DFT results

calcium silver gallium fluoride CaAgGaF6 in P-31c / r2SCAN meta-GGA / ΔE_f -2.93 eV per atom
intermetallic Mg6Ag5Ga in Cmmm / r2SCAN meta-GGA / ΔE_f -0.20 eV per atom
Y3RhPt2In2Ge in Amm2 / r2SCAN meta-GGA / ΔE_f -1.08 eV per atom
silver copper palladium oxide Ag3CuPd3O8 in C2/m / r²SCAN+U / ΔE_f -0.49 eV per atom
La7Co4InGe12 in P4/m / r2SCAN meta-GGA / ΔE_f -0.64 eV per atom
intermetallic SrLaNi10 in Pmmm / r2SCAN meta-GGA / ΔE_f -0.11 eV per atom
intermetallic CoPt in Cm / r2SCAN meta-GGA / ΔE_f -0.09 eV per atom; vs experiment: CoPt (P4/mmm): formation enthalpy = -0.13 eV/atom (thermochemical compilation)
Ca4NpN5 in I4/m / r2SCAN meta-GGA / ΔE_f -1.32 eV per atom
barium lanthanum nickel silicide BaLaNi4Si2 in P-6m2 / r2SCAN meta-GGA / ΔE_f -0.54 eV per atom
Ac5Zr2O12 in C2/m / r2SCAN meta-GGA / ΔE_f -3.57 eV per atom
Li4Cr2Sn3V3O16 in P1 / r²SCAN+U / ΔE_f -2.23 eV per atom
intermetallic TiAu6In2 in C2/m / r2SCAN meta-GGA / ΔE_f -0.22 eV per atom
Ti2Pd2Ag2InAl in P-4m2 / r2SCAN meta-GGA / ΔE_f -0.39 eV per atom
NaGdW2O8 in I-4 / r2SCAN meta-GGA / ΔE_f -2.73 eV per atom
intermetallic Sr2MgPt4Sn3 in P-4m2 / r2SCAN meta-GGA / ΔE_f -0.87 eV per atom
rubidium cobalt ruthenium chloride RbCoRuCl6 in C2 / r²SCAN+U+rVV10 / ΔE_f -1.17 eV per atom
LiY2Ti2O5S2 in Immm / r2SCAN meta-GGA / ΔE_f -3.02 eV per atom
intermetallic U6Co in I4/mcm / r2SCAN meta-GGA / ΔE_f 0.00 eV per atom
intermetallic LaAl5 in Cmmm / r2SCAN meta-GGA / ΔE_f -0.16 eV per atom
intermetallic Y4Ir in I4/m / r2SCAN meta-GGA / ΔE_f -0.40 eV per atom
C16H6CoN10 in P2_1/c / r²SCAN+rVV10 / ΔE_f 0.33 eV per atom
Mg14NbBi in P-6m2 / r2SCAN meta-GGA / ΔE_f 0.04 eV per atom
intermetallic Ca3Pd5Al6 in Pmmn / r2SCAN meta-GGA / ΔE_f -0.76 eV per atom
La7GeBi2N2 in I4/mmm / r²SCAN+rVV10 / ΔE_f -1.17 eV per atom
Y3Sb2Te in Immm / r²SCAN+rVV10 / ΔE_f -1.51 eV per atom
ZnAtO3(OH) in Cc / r2SCAN meta-GGA / ΔE_f -0.82 eV per atom
Sc4PtCu3 in R-3m / r2SCAN meta-GGA / ΔE_f -0.56 eV per atom
K2(N3)Br in P4/mbm / r2SCAN meta-GGA / ΔE_f -0.78 eV per atom
europium iron osmium phosphide EuFeOsP2 in I-4m2 / r2SCAN meta-GGA / ΔE_f -0.78 eV per atom
intermetallic Y5Ir4Zn in P4/mmm / r2SCAN meta-GGA / ΔE_f -0.79 eV per atom
CdIBr2 in P-1 / r²SCAN+rVV10 / ΔE_f -0.73 eV per atom
FrRbSeO3 in P-3m1 / r2SCAN meta-GGA / ΔE_f -1.57 eV per atom